According to DFT-r2SCAN, HfIrSi (space group Pnma, No. 62) has a cell volume per atom of 15.7 Å³/atom.
At the r2SCAN+rVV10 level, TlCl3 (space group P-62c) shows a cell volume per atom of 27.1 Å³/atom.
At the DFT-r2SCAN level, TaReO6 (space group Fm-3m, No. 225) shows a cell volume per atom of 13.9 Å³/atom.
According to DFT-r2SCAN, La2Ni2In (space group P4/mbm, No. 127) has a cell volume per atom of 22.5 Å³/atom.
According to DFT-PBE, Ba3ZrO5 (space group P4/mmm, No. 123) has a cell volume per atom of 18.4 Å³/atom.
At the r2SCAN+rVV10 level, Ge3Re4Se6 (space group Imm2, No. 44) shows a cell volume per atom of 19.5 Å³/atom.
At the DFT-r2SCAN level, ErPtIn (space group P-62m, No. 189) shows a cell volume per atom of 21.2 Å³/atom. As measured, it has a volume of 20.89 Å³/atom (diffraction).
According to DFT-PBE, Ba7Bi3O2 (space group I4/mmm, No. 139) has a cell volume per atom of 36.2 Å³/atom.
According to DFT-r2SCAN, GdIr2P (space group P6222, No. 180) has a cell volume per atom of 18.0 Å³/atom.
At the DFT-r2SCAN level, Na4SiO4 (space group Cmcm) shows a cell volume per atom of 12.7 Å³/atom. In experiments on Na4SiO4 (P-1), the volume is 12.71 Å³/atom (diffraction).
According to DFT-r2SCAN, ThFe2Si2 (space group I4/mmm, No. 139) (ISPIN = 1) has a cell volume per atom of 15.6 Å³/atom.
At the r2SCAN+rVV10 level, SrBNCl2 (space group R3m, No. 160) shows a cell volume per atom of 21.5 Å³/atom.
According to DFT-r2SCAN, Nd2O2(CN2) (space group P-3m1, No. 164) has a cell volume per atom of 15.7 Å³/atom.
At the DFT-r2SCAN level, monoclinic AlNbO4 shows a cell volume per atom of 11.8 Å³/atom.
According to DFT-r2SCAN, YTaON2 (space group Cc, No. 9) has a cell volume per atom of 12.7 Å³/atom.
According to DFT-PBE, Ca3Pb (space group Pm-3m, No. 221) has a cell volume per atom of 32.7 Å³/atom.